DFT results

InGa3Al2N6 (P3m1) by PBE -> a-axis length 3.241 Å, c lattice constant 15.90 Å, theoretical density 5.302 g/cm³, average nearest-neighbor distance ⟨d_NN⟩ 1.953 Å, minimum first-shell coordination distance d_min of Ga 1.971 Å, longest Ga bond length in the first coordination shell 1.982 Å
TiSi2O6 (C222), lattice fixed to that of SnSi2O6 by PBE0 -> computed energy gap 6.56 eV
TlBiS2 (thallium bismuth sulfide) (R-3m), biaxially strained by +1.5% in the (0001) plane by GW (G₀W₀@PBEsol) -> computed energy gap 0.78 eV [lab value: unstrained TlBiS2 (R-3m): band gap = 0.4 eV]
Li2PdAl (F-43m) by PET-MAD-S 1.6 (machine-learned potential) (remark: without LO-TO splitting) -> highest phonon wavenumber at q = 0 (without LO–TO splitting) 434 cm⁻¹
high-temperature tetragonal niobium oxide phosphate by PBEsol -> low-frequency dielectric constant 11.9
TiFeCoNi (Pmm2), lattice fixed to that of MnFeCoNi by PBEsol -> DOS within ~0.2 eV of E_F 1.059 states/eV per atom, average v_F 2.349 10⁵ m/s, spin polarization around the Fermi energy 23.47 %, maximum site-projected spin moment 1.098 μB
ZnCdGa4O8 (F-43m), external pressure of 7.5 GPa by PBEsol -> cell volume per atom 10.6 A^3/atom
YMn3Nb3Ge6 (P6mm) by PET-OMat-S (machine-learned potential) -> enthalpy of formation -0.33 eV per atom
AuInCl4 (C2/m) by LAK -> computed energy gap 1.39 eV
MnZn3 (P63/mmc) by revTPSS -> DOS within ~0.2 eV of E_F 0.417 states/eV per atom, spin polarization around the Fermi energy -23.66 %, maximum site-projected spin moment 3.337 μB [lab value: MnZn3 (α): ordered moment = 2.5 μB (for Mn, neutron diffraction)]
Li8SiGeO8 (Amm2), ε_[010] = -1.6%, uniaxial by PBEsol -> strain-induced change in total energy 1.231 meV per atom, axial stress under uniaxial loading (tensile positive) -2.330 GPa
Ga4P3As (Amm2) by optB88-vdW -> cell volume per atom 22.0 A^3/atom
In2CoNiBi2 (R3m), uniaxial ε_[0001] = +2.25%, ε_⊥ = 0 by PET-OMat-S (machine-learned potential) -> strain-induced change in total energy 2.667 meV per atom, axial stress under uniaxial loading (tensile positive) 1.659 GPa
GaAlSb2 (R3m), -2% biaxial strain in the (0001) plane by HSE06@PBE -> computed energy gap 1.09 eV
SrLaCuO4 (Cmmm), -2.4% biaxial strain in the (001) plane, other dimensions held by PBEsol -> DOS within ~0.4 eV of E_F 0.238 states/eV per atom, strain-induced change in total energy 17.66 meV per atom
4H-tin(IV) sulfide, biaxially strained by +1.6% in the (0001) plane by PBE+D3 -> cell volume per atom 23.7 A^3/atom
Sr2Ta2O7 (Fd-3m) by PET-MAD-S 1.6 (machine-learned potential) -> cell volume per atom 13.7 A^3/atom [lab value: Sr2Ta2O7 (Cmc21): volume = 13.84 Å³/atom (diffraction)]
InGaAl2N4 (Pm) by PET-OMat-S (machine-learned potential) -> cell volume per atom 12.1 A^3/atom
1T-SnSe2 (P-3m1) by LDA -> cell volume per atom 24.6 A^3/atom [lab value: volume = 25.74 Å³/atom (diffraction)]
WSiC2 (P3m1), biaxially strained by +1.2% in the (10-10) plane by PBE -> DOS within ~0.2 eV of E_F 0.351 states/eV per atom, strain-induced change in total energy 4.922 meV per atom, average in-plane stress (σ_xx + σ_yy)/2 (tensile > 0) 5.696 GPa
LaScY2O6 (P3m1) by PBE -> a-axis length 3.691 Å, c lattice constant 11.73 Å, theoretical density 5.492 g/cm³, average nearest-neighbor distance ⟨d_NN⟩ 2.267 Å
L12 Pt3Ag by PBE -> cell volume per atom 15.9 A^3/atom [lab value: volume = 14.83 Å³/atom (diffraction)]
CuInW2O8 (P2) by PET-OMAD-S+D3(BJ) (machine-learned potential) (remark: without LO-TO splitting) -> highest phonon wavenumber at q = 0 (without LO–TO splitting) 851 cm⁻¹
PbGeSi4 (P3m1) by PET-MAD-S 1.6 (machine-learned potential) -> bulk modulus B_0 66 GPa
GaAlAsSb (R3m) by revTPSS (remark: doubtful: it includes the strain energy of another functional's geometry) -> enthalpy of formation -0.22 eV per atom
α-beryllium bromide, ε_[001] = -3.6%, uniaxial by PBE+D3(BJ) -> strain-induced change in total energy 5.220 meV per atom, axial stress under uniaxial loading (tensile positive) -1.670 GPa
ZrPdSn (F-43m), biaxially strained by +0.75% in the (111) plane by PBE (remark: without LO-TO splitting) -> highest phonon wavenumber at q = 0 (without LO–TO splitting) 188 cm⁻¹
SnTi2S6 (P-3m1) by PBE+D3(BJ) -> minimum optical phonon frequency ω_min at the Γ point (imaginary modes negative) 27.64 cm⁻¹
LiAgCo2O4 (C2/m) by r2SCAN -> computed lowest direct bandgap 1.349 eV
YScInN3 (P3m1) by PET-OMAD-S (machine-learned potential) -> elastic stiffness coefficient c44 80.62 GPa, VRH Poisson's ratio 0.265, longitudinal sound velocity v_l (polycrystalline) 6.946 km s⁻¹, transverse elastic wave velocity in the polycrystal 3.926 km s⁻¹, Debye temperature derived from elastic moduli 558.1 K
CuAu-ordered InGaSb2 (P-4m2) by PBE -> bulk modulus B_0 40 GPa
wurtzite InN (P63mc) by PBEsol -> minimum optical phonon frequency ω_min at the Γ point (imaginary modes negative) 83.60 cm⁻¹